Calculated properties

[r²SCAN+rVV10] C28H28CdCl2N8 [P-1]: calculated bandgap energy = 4.0 eV
[r²SCAN] VP3 [Imm2]: calculated bandgap energy = 0.0 eV
[r²SCAN] ordered Sr2In0.5Al0.5 [P-1]: calculated bandgap energy = 0.0 eV
[HSE06] Sr3AgO4 [P4/mmm]: calculated bandgap energy = 0.0 eV
[HSE06] KHg2F7 [Cmmm]: calculated bandgap energy = 0.0 eV
[HSE06] NiI3 [C2/m]: calculated bandgap energy = 0.0 eV
[HSE06] AcB2O4Br [P-1]: calculated bandgap energy = 5.9 eV
[r²SCAN] LaY4Ag [P4/mmm]: calculated bandgap energy = 0.0 eV
[HSE06] BS [R3m]: calculated bandgap energy = 2.9 eV [measured: BS (rhombohedral layered r-BS, R-3m): band gap = 3.1 eV (powder, 300 K, UV-visible absorption spectroscopy)]
[r²SCAN] Ta2Fe5AlB2 [P4/mbm]: calculated bandgap energy = 0.0 eV
[HSE06] VOI [Pmmn]: calculated bandgap energy = 1.7 eV
[HSE06] K2Lu(CO3)(PO4) [P2_1/m]: calculated bandgap energy = 6.2 eV